Calculated properties

Ti3GaC (space group No. 221)
functional: r2SCAN, harmonic
lowest optical phonon frequency ω_opt(Γ) in r2SCAN (< 0 if imaginary): 164 cm⁻¹
maximum Γ-point phonon frequency ω_max (r²SCAN, no non-analytic term correction): 703 cm⁻¹
lowest phonon frequency at cell-doubling wave vectors from r2SCAN (negative values denote imaginary modes): -77 cm⁻¹
phonon ω_min (r2SCAN, negative if imaginary, else 0): -77 cm⁻¹
maximum phonon energy ħω_max (r²SCAN): 703 cm⁻¹

Cs2LiScF6 (space group No. 225), element: Li
functional: r2SCAN, harmonic
lowest optical phonon frequency ω_opt(Γ) in r2SCAN (< 0 if imaginary): -20 cm⁻¹
maximum Γ-point phonon frequency ω_max (r²SCAN, no non-analytic term correction): 459 cm⁻¹
lowest phonon frequency at cell-doubling wave vectors from r2SCAN (negative values denote imaginary modes): -100 cm⁻¹
phonon ω_min (r2SCAN, negative if imaginary, else 0): -100 cm⁻¹
maximum phonon energy ħω_max (r²SCAN): 497 cm⁻¹

ScSbO4 (space group No. 119)
functional: r2SCAN, harmonic
lowest optical phonon frequency ω_opt(Γ) in r2SCAN (< 0 if imaginary): 179 cm⁻¹
maximum Γ-point phonon frequency ω_max (r²SCAN, no non-analytic term correction): 743 cm⁻¹
lowest phonon frequency at cell-doubling wave vectors from r2SCAN (negative values denote imaginary modes): 63 cm⁻¹
phonon ω_min (r2SCAN, negative if imaginary, else 0): 0 cm⁻¹
maximum phonon energy ħω_max (r²SCAN): 811 cm⁻¹
mean phonon wavenumber at the r²SCAN level: 396 cm⁻¹

RhSn (space group P-62m)
functional: r2SCAN, harmonic
lowest optical phonon frequency ω_opt(Γ) in r2SCAN (< 0 if imaginary): 92 cm⁻¹
maximum Γ-point phonon frequency ω_max (r²SCAN, no non-analytic term correction): 249 cm⁻¹
lowest phonon frequency at cell-doubling wave vectors from r2SCAN (negative values denote imaginary modes): 41 cm⁻¹
phonon ω_min (r2SCAN, negative if imaginary, else 0): 0 cm⁻¹
maximum phonon energy ħω_max (r²SCAN): 273 cm⁻¹
mean phonon wavenumber at the r²SCAN level: 146 cm⁻¹

Gd2O2Te (space group No. 139)
functional: harmonic phonons (r2SCAN, with PBEsol's Born charges)
lowest optical phonon frequency ω_opt(Γ) in r2SCAN (< 0 if imaginary): 66 cm⁻¹
maximum Γ-point phonon frequency ω_max (r²SCAN, no non-analytic term correction): 491 cm⁻¹
lowest phonon frequency at cell-doubling wave vectors from r2SCAN (negative values denote imaginary modes): 20 cm⁻¹
phonon ω_min (r2SCAN, negative if imaginary, else 0): 0 cm⁻¹
maximum phonon energy ħω_max (r²SCAN): 573 cm⁻¹
mean phonon wavenumber at the r²SCAN level: 234 cm⁻¹

Na2HfF6 (space group P-62m)
functional: r2SCAN, harmonic
lowest optical phonon frequency ω_opt(Γ) in r2SCAN (< 0 if imaginary): 64 cm⁻¹
maximum Γ-point phonon frequency ω_max (r²SCAN, no non-analytic term correction): 519 cm⁻¹
lowest phonon frequency at cell-doubling wave vectors from r2SCAN (negative values denote imaginary modes): 52 cm⁻¹
phonon ω_min (r2SCAN, negative if imaginary, else 0): 0 cm⁻¹
maximum phonon energy ħω_max (r²SCAN): 522 cm⁻¹
mean phonon wavenumber at the r²SCAN level: 274 cm⁻¹

K6MgCl8 (space group No. 225)
functional: r2SCAN, harmonic
lowest optical phonon frequency ω_opt(Γ) in r2SCAN (< 0 if imaginary): 60 cm⁻¹
maximum Γ-point phonon frequency ω_max (r²SCAN, no non-analytic term correction): 242 cm⁻¹
lowest phonon frequency at cell-doubling wave vectors from r2SCAN (negative values denote imaginary modes): 37 cm⁻¹
phonon ω_min (r2SCAN, negative if imaginary, else 0): 0 cm⁻¹
maximum phonon energy ħω_max (r²SCAN): 273 cm⁻¹
mean phonon wavenumber at the r²SCAN level: 133 cm⁻¹

CrO2 (space group Pbcn)
functional: r2SCAN, harmonic
lowest optical phonon frequency ω_opt(Γ) in r2SCAN (< 0 if imaginary): 199 cm⁻¹
maximum Γ-point phonon frequency ω_max (r²SCAN, no non-analytic term correction): 637 cm⁻¹
lowest phonon frequency at cell-doubling wave vectors from r2SCAN (negative values denote imaginary modes): 127 cm⁻¹
phonon ω_min (r2SCAN, negative if imaginary, else 0): 0 cm⁻¹
maximum phonon energy ħω_max (r²SCAN): 637 cm⁻¹
mean phonon wavenumber at the r²SCAN level: 407 cm⁻¹
experimental value: CrO2 (P42/mnm): highest zone-centre phonon 682 cm⁻¹ (polarized Raman spectroscopy)

Na6Ho8O12(O2)3 (space group No. 14)
functional: r2SCAN, harmonic
lowest optical phonon frequency ω_opt(Γ) in r2SCAN (< 0 if imaginary): 35 cm⁻¹
maximum Γ-point phonon frequency ω_max (r²SCAN, no non-analytic term correction): 884 cm⁻¹
lowest phonon frequency at cell-doubling wave vectors from r2SCAN (negative values denote imaginary modes): 16 cm⁻¹
phonon ω_min (r2SCAN, negative if imaginary, else 0): 0 cm⁻¹
maximum phonon energy ħω_max (r²SCAN): 884 cm⁻¹
mean phonon wavenumber at the r²SCAN level: 294 cm⁻¹

Mg13O12(O2) (space group R-3)
functional: r2SCAN, harmonic
lowest optical phonon frequency ω_opt(Γ) in r2SCAN (< 0 if imaginary): 224 cm⁻¹
maximum Γ-point phonon frequency ω_max (r²SCAN, no non-analytic term correction): 1086 cm⁻¹
lowest phonon frequency at cell-doubling wave vectors from r2SCAN (negative values denote imaginary modes): 133 cm⁻¹
phonon ω_min (r2SCAN, negative if imaginary, else 0): 0 cm⁻¹
maximum phonon energy ħω_max (r²SCAN): 1086 cm⁻¹
mean phonon wavenumber at the r²SCAN level: 394 cm⁻¹

Sc3ZrN4 (space group No. 221), element: Zr
functional: r2SCAN, harmonic
lowest optical phonon frequency ω_opt(Γ) in r2SCAN (< 0 if imaginary): 235 cm⁻¹
maximum Γ-point phonon frequency ω_max (r²SCAN, no non-analytic term correction): 540 cm⁻¹
lowest phonon frequency at cell-doubling wave vectors from r2SCAN (negative values denote imaginary modes): 168 cm⁻¹
phonon ω_min (r2SCAN, negative if imaginary, else 0): 0 cm⁻¹
maximum phonon energy ħω_max (r²SCAN): 650 cm⁻¹
mean phonon wavenumber at the r²SCAN level: 377 cm⁻¹

AlRhO3 (space group No. 194)
functional: r2SCAN, harmonic
lowest optical phonon frequency ω_opt(Γ) in r2SCAN (< 0 if imaginary): 98 cm⁻¹
maximum Γ-point phonon frequency ω_max (r²SCAN, no non-analytic term correction): 741 cm⁻¹
lowest phonon frequency at cell-doubling wave vectors from r2SCAN (negative values denote imaginary modes): 65 cm⁻¹
phonon ω_min (r2SCAN, negative if imaginary, else 0): 0 cm⁻¹
maximum phonon energy ħω_max (r²SCAN): 792 cm⁻¹
mean phonon wavenumber at the r²SCAN level: 469 cm⁻¹

Be7SiN6 (space group Pmm2)
functional: r2SCAN, harmonic
lowest optical phonon frequency ω_opt(Γ) in r2SCAN (< 0 if imaginary): 249 cm⁻¹
maximum Γ-point phonon frequency ω_max (r²SCAN, no non-analytic term correction): 1049 cm⁻¹
lowest phonon frequency at cell-doubling wave vectors from r2SCAN (negative values denote imaginary modes): 129 cm⁻¹
phonon ω_min (r2SCAN, negative if imaginary, else 0): 0 cm⁻¹
maximum phonon energy ħω_max (r²SCAN): 1085 cm⁻¹
mean phonon wavenumber at the r²SCAN level: 632 cm⁻¹

ScBe2C2 (space group No. 164), at: M
functional: r2SCAN, harmonic
lowest optical phonon frequency ω_opt(Γ) in r2SCAN (< 0 if imaginary): 304 cm⁻¹
maximum Γ-point phonon frequency ω_max (r²SCAN, no non-analytic term correction): 699 cm⁻¹
lowest phonon frequency at cell-doubling wave vectors from r2SCAN (negative values denote imaginary modes): 181 cm⁻¹
phonon ω_min (r2SCAN, negative if imaginary, else 0): 0 cm⁻¹
maximum phonon energy ħω_max (r²SCAN): 707 cm⁻¹
mean phonon wavenumber at the r²SCAN level: 482 cm⁻¹

TiBeGe (space group P63/mmc)
functional: r2SCAN, harmonic
lowest optical phonon frequency ω_opt(Γ) in r2SCAN (< 0 if imaginary): 159 cm⁻¹
maximum Γ-point phonon frequency ω_max (r²SCAN, no non-analytic term correction): 640 cm⁻¹
lowest phonon frequency at cell-doubling wave vectors from r2SCAN (negative values denote imaginary modes): 87 cm⁻¹
phonon ω_min (r2SCAN, negative if imaginary, else 0): 0 cm⁻¹
maximum phonon energy ħω_max (r²SCAN): 676 cm⁻¹
mean phonon wavenumber at the r²SCAN level: 314 cm⁻¹

LaHg2 (space group No. 191)
functional: r2SCAN, harmonic
lowest optical phonon frequency ω_opt(Γ) in r2SCAN (< 0 if imaginary): 45 cm⁻¹
maximum Γ-point phonon frequency ω_max (r²SCAN, no non-analytic term correction): 116 cm⁻¹
lowest phonon frequency at cell-doubling wave vectors from r2SCAN (negative values denote imaginary modes): 16 cm⁻¹
maximum phonon energy ħω_max (r²SCAN): 131 cm⁻¹

NaFeS2 (space group No. 15)
functional: harmonic phonons (r2SCAN, with PBEsol+U's Born charges)
lowest optical phonon frequency ω_opt(Γ) in r2SCAN (< 0 if imaginary): 49 cm⁻¹
maximum Γ-point phonon frequency ω_max (r²SCAN, no non-analytic term correction): 387 cm⁻¹
lowest phonon frequency at cell-doubling wave vectors from r2SCAN (negative values denote imaginary modes): 17 cm⁻¹
phonon ω_min (r2SCAN, negative if imaginary, else 0): 0 cm⁻¹
maximum phonon energy ħω_max (r²SCAN): 399 cm⁻¹
mean phonon wavenumber at the r²SCAN level: 194 cm⁻¹

MgBe4Se4S (space group No. 160), element: Mg
functional: r2SCAN+rVV10, harmonic
lowest optical phonon frequency ω_opt(Γ) in r2SCAN (< 0 if imaginary): 51 cm⁻¹
maximum Γ-point phonon frequency ω_max (r²SCAN, no non-analytic term correction): 607 cm⁻¹
lowest phonon frequency at cell-doubling wave vectors from r2SCAN (negative values denote imaginary modes): 24 cm⁻¹
phonon ω_min (r2SCAN, negative if imaginary, else 0): 0 cm⁻¹
maximum phonon energy ħω_max (r²SCAN): 620 cm⁻¹
mean phonon wavenumber at the r²SCAN level: 309 cm⁻¹

Sr2C12HF (space group No. 187), element: Sr
functional: r2SCAN, harmonic
lowest optical phonon frequency ω_opt(Γ) in r2SCAN (< 0 if imaginary): 46 cm⁻¹
maximum Γ-point phonon frequency ω_max (r²SCAN, no non-analytic term correction): 1428 cm⁻¹
lowest phonon frequency at cell-doubling wave vectors from r2SCAN (negative values denote imaginary modes): 25 cm⁻¹
phonon ω_min (r2SCAN, negative if imaginary, else 0): 0 cm⁻¹
maximum phonon energy ħω_max (r²SCAN): 1500 cm⁻¹
mean phonon wavenumber at the r²SCAN level: 734 cm⁻¹

MgBeMn2Ga4Mo3O16 (space group No. 156)
functional: harmonic phonons (r2SCAN, with PBEsol+U's Born charges)
lowest optical phonon frequency ω_opt(Γ) in r2SCAN (< 0 if imaginary): 78 cm⁻¹
maximum Γ-point phonon frequency ω_max (r²SCAN, no non-analytic term correction): 874 cm⁻¹
lowest phonon frequency at cell-doubling wave vectors from r2SCAN (negative values denote imaginary modes): 46 cm⁻¹
phonon ω_min (r2SCAN, negative if imaginary, else 0): 0 cm⁻¹
maximum phonon energy ħω_max (r²SCAN): 900 cm⁻¹
mean phonon wavenumber at the r²SCAN level: 402 cm⁻¹

Cd6InSb4I3 (space group No. 146)
functional: r2SCAN+rVV10, harmonic
lowest optical phonon frequency ω_opt(Γ) in r2SCAN (< 0 if imaginary): 26 cm⁻¹
maximum Γ-point phonon frequency ω_max (r²SCAN, no non-analytic term correction): 195 cm⁻¹
lowest phonon frequency at cell-doubling wave vectors from r2SCAN (negative values denote imaginary modes): 19 cm⁻¹
phonon ω_min (r2SCAN, negative if imaginary, else 0): 0 cm⁻¹
maximum phonon energy ħω_max (r²SCAN): 201 cm⁻¹
mean phonon wavenumber at the r²SCAN level: 94 cm⁻¹

NaLi4F5 (space group Immm)
functional: r2SCAN, harmonic
lowest optical phonon frequency ω_opt(Γ) in r2SCAN (< 0 if imaginary): -28 cm⁻¹
maximum Γ-point phonon frequency ω_max (r²SCAN, no non-analytic term correction): 623 cm⁻¹
lowest phonon frequency at cell-doubling wave vectors from r2SCAN (negative values denote imaginary modes): -25 cm⁻¹
phonon ω_min (r2SCAN, negative if imaginary, else 0): -28 cm⁻¹
maximum phonon energy ħω_max (r²SCAN): 659 cm⁻¹

HfTaN (space group No. 156)
functional: r2SCAN, harmonic
lowest optical phonon frequency ω_opt(Γ) in r2SCAN (< 0 if imaginary): 109 cm⁻¹
maximum Γ-point phonon frequency ω_max (r²SCAN, no non-analytic term correction): 530 cm⁻¹
lowest phonon frequency at cell-doubling wave vectors from r2SCAN (negative values denote imaginary modes): 75 cm⁻¹
phonon ω_min (r2SCAN, negative if imaginary, else 0): 0 cm⁻¹
maximum phonon energy ħω_max (r²SCAN): 563 cm⁻¹
mean phonon wavenumber at the r²SCAN level: 273 cm⁻¹

ScZr2Ti3CuTe2 (space group No. 38), element: Te
functional: r2SCAN+rVV10, harmonic
lowest optical phonon frequency ω_opt(Γ) in r2SCAN (< 0 if imaginary): 108 cm⁻¹
maximum Γ-point phonon frequency ω_max (r²SCAN, no non-analytic term correction): 273 cm⁻¹
lowest phonon frequency at cell-doubling wave vectors from r2SCAN (negative values denote imaginary modes): 74 cm⁻¹
phonon ω_min (r2SCAN, negative if imaginary, else 0): 0 cm⁻¹
maximum phonon energy ħω_max (r²SCAN): 301 cm⁻¹
mean phonon wavenumber at the r²SCAN level: 178 cm⁻¹

Li13Cr3Mn2Si10HF10 (space group No. 99)
functional: r2SCAN, harmonic
lowest optical phonon frequency ω_opt(Γ) in r2SCAN (< 0 if imaginary): 33 cm⁻¹
maximum Γ-point phonon frequency ω_max (r²SCAN, no non-analytic term correction): 1123 cm⁻¹
lowest phonon frequency at cell-doubling wave vectors from r2SCAN (negative values denote imaginary modes): 14 cm⁻¹
phonon ω_min (r2SCAN, negative if imaginary, else 0): 0 cm⁻¹
maximum phonon energy ħω_max (r²SCAN): 1123 cm⁻¹
mean phonon wavenumber at the r²SCAN level: 327 cm⁻¹

Pr2MgNiO6 (space group P21/c), element: Ni
functional: r2SCAN, harmonic
lowest optical phonon frequency ω_opt(Γ) in r2SCAN (< 0 if imaginary): 55 cm⁻¹
maximum Γ-point phonon frequency ω_max (r²SCAN, no non-analytic term correction): 701 cm⁻¹
lowest phonon frequency at cell-doubling wave vectors from r2SCAN (negative values denote imaginary modes): 44 cm⁻¹
phonon ω_min (r2SCAN, negative if imaginary, else 0): 0 cm⁻¹
maximum phonon energy ħω_max (r²SCAN): 714 cm⁻¹
mean phonon wavenumber at the r²SCAN level: 357 cm⁻¹

ordered HfTe0.5Se0.5 (space group No. 187), element: Te
functional: r2SCAN+rVV10, harmonic
lowest optical phonon frequency ω_opt(Γ) in r2SCAN (< 0 if imaginary): 121 cm⁻¹
maximum Γ-point phonon frequency ω_max (r²SCAN, no non-analytic term correction): 204 cm⁻¹
lowest phonon frequency at cell-doubling wave vectors from r2SCAN (negative values denote imaginary modes): 69 cm⁻¹
phonon ω_min (r2SCAN, negative if imaginary, else 0): 0 cm⁻¹
maximum phonon energy ħω_max (r²SCAN): 223 cm⁻¹
mean phonon wavenumber at the r²SCAN level: 149 cm⁻¹

Ti2ON (space group No. 166)
functional: r2SCAN, harmonic
lowest optical phonon frequency ω_opt(Γ) in r2SCAN (< 0 if imaginary): 246 cm⁻¹
maximum Γ-point phonon frequency ω_max (r²SCAN, no non-analytic term correction): 664 cm⁻¹
lowest phonon frequency at cell-doubling wave vectors from r2SCAN (negative values denote imaginary modes): 131 cm⁻¹
phonon ω_min (r2SCAN, negative if imaginary, else 0): 0 cm⁻¹
maximum phonon energy ħω_max (r²SCAN): 681 cm⁻¹
mean phonon wavenumber at the r²SCAN level: 366 cm⁻¹

Li2Ni5TiO8 (space group No. 71)
functional: harmonic phonons (r2SCAN, with PBEsol+U's Born charges)
lowest optical phonon frequency ω_opt(Γ) in r2SCAN (< 0 if imaginary): 149 cm⁻¹
maximum Γ-point phonon frequency ω_max (r²SCAN, no non-analytic term correction): 601 cm⁻¹
lowest phonon frequency at cell-doubling wave vectors from r2SCAN (negative values denote imaginary modes): 106 cm⁻¹
phonon ω_min (r2SCAN, negative if imaginary, else 0): 0 cm⁻¹
maximum phonon energy ħω_max (r²SCAN): 641 cm⁻¹
mean phonon wavenumber at the r²SCAN level: 338 cm⁻¹

CaHfO3 (space group No. 148)
functional: r2SCAN, harmonic
lowest optical phonon frequency ω_opt(Γ) in r2SCAN (< 0 if imaginary): 124 cm⁻¹
maximum Γ-point phonon frequency ω_max (r²SCAN, no non-analytic term correction): 666 cm⁻¹
lowest phonon frequency at cell-doubling wave vectors from r2SCAN (negative values denote imaginary modes): 69 cm⁻¹
phonon ω_min (r2SCAN, negative if imaginary, else 0): 0 cm⁻¹
maximum phonon energy ħω_max (r²SCAN): 686 cm⁻¹
mean phonon wavenumber at the r²SCAN level: 336 cm⁻¹

Ti2Ta2Ga5Sb3 (space group No. 3), element: Sb
functional: r2SCAN+rVV10, harmonic
lowest optical phonon frequency ω_opt(Γ) in r2SCAN (< 0 if imaginary): 64 cm⁻¹
maximum Γ-point phonon frequency ω_max (r²SCAN, no non-analytic term correction): 305 cm⁻¹
lowest phonon frequency at cell-doubling wave vectors from r2SCAN (negative values denote imaginary modes): 38 cm⁻¹
phonon ω_min (r2SCAN, negative if imaginary, else 0): 0 cm⁻¹
maximum phonon energy ħω_max (r²SCAN): 307 cm⁻¹
mean phonon wavenumber at the r²SCAN level: 159 cm⁻¹

ZnAlON (space group No. 160)
functional: r2SCAN, harmonic
lowest optical phonon frequency ω_opt(Γ) in r2SCAN (< 0 if imaginary): 150 cm⁻¹
maximum Γ-point phonon frequency ω_max (r²SCAN, no non-analytic term correction): 680 cm⁻¹
lowest phonon frequency at cell-doubling wave vectors from r2SCAN (negative values denote imaginary modes): 86 cm⁻¹
phonon ω_min (r2SCAN, negative if imaginary, else 0): 0 cm⁻¹
maximum phonon energy ħω_max (r²SCAN): 828 cm⁻¹
mean phonon wavenumber at the r²SCAN level: 429 cm⁻¹